DFT results

Formula & Symmetry & Case & Functional & Remark & ΔEf [eV per atom] & experiment \\
\hline
Al4GaN2As3 & R3m & - & vdW-DF3-opt2 & doubtful: it includes the strain energy of another functional's geometry & -0.41 & - \\
AuCuRb2Cl6 & I4/mmm & - & PBEsol & - & -1.13 & - \\
AlCuNi2 & I-4m2 & - & SevenNet-l3i5 (machine-learned potential) & - & -0.35 & AlCuNi2 (alloy, Pm-3m): formation enthalpy = -155.6 kJ/mol (high-temperature direct reaction calorimetry) \\
Ag3CuSb4S8 & Pm & - & PBEsol & - & -0.23 & - \\
Pt8Ru & I4/mmm & - & LDA & doubtful: it includes the strain energy of another functional's geometry & 0.03 & - \\
ZnCo3 & P-6m2 & - & r2SCAN+rVV10 & doubtful: it includes the strain energy of another functional's geometry & 0.03 & - \\
Tl3Cs2IBr4 & Cm & - & r²SCAN & - & -1.42 & - \\
ZrZn2Ge2 & Cmcm & - & BLYP & doubtful: it includes the strain energy of another functional's geometry & -0.15 & - \\
Pb5Ba3 & Cmcm & - & HSE06 & doubtful: it includes the strain energy of another functional's geometry & -0.61 & - \\
CrNbTe5 & P21/m & - & HSE06 & doubtful: it includes the strain energy of another functional's geometry & -0.44 & - \\
Ga3NbTi4 & I4/mmm & - & optB88-vdW & doubtful: it includes the strain energy of another functional's geometry & -0.39 & - \\
TiPt3TeSe7 & Cm & sheet, 1 layer & r2SCAN+rVV10 & - & -0.52 & - \\
Hf4TaN4 & I4/m & - & PET-OMat-S (machine-learned potential) & - & -1.54 & - \\
Hf2ZrTi3Sn3 & Amm2 & - & r2SCAN+SOC & - & -0.43 & - \\
ScNbO4 (scandium niobate) & I41/a & - & LDA & doubtful: it includes the strain energy of another functional's geometry & -3.48 & - \\
ZnMn2C & P63/mmc & - & LDA & doubtful: it includes the strain energy of another functional's geometry & -0.03 & - \\
MgCuP & P63mc & - & SCAN+rVV10 & doubtful: it includes the strain energy of another functional's geometry & -0.46 & - \\
Ga2ZnPo2Te2 & C2 & - & r²SCAN & - & -0.36 & - \\
antiferroelectric potassium cyanide & - & - & PBEsol & - & -0.22 & KCN (Fm-3m): formation enthalpy = -113 kJ/mol (298 K) \\
Cs2KMoBr4Cl2 & I4/mmm & - & r²SCAN & - & -1.75 & - \\
Bi2Sb4Se3Te6 & Cm & - & HSE06+D3(BJ) & doubtful: it includes the strain energy of another functional's geometry & -0.22 & - \\
PdCu5TiY & Pmm2 & - & PBEsol & - & -0.23 & - \\
Bi3Se4 & R-3m & sheet, 1 layer & LDA & - & -0.22 & - \\
AuPd2Y2 & P4/mbm & - & PET-OMAD-S (machine-learned potential) & - & -0.88 & - \\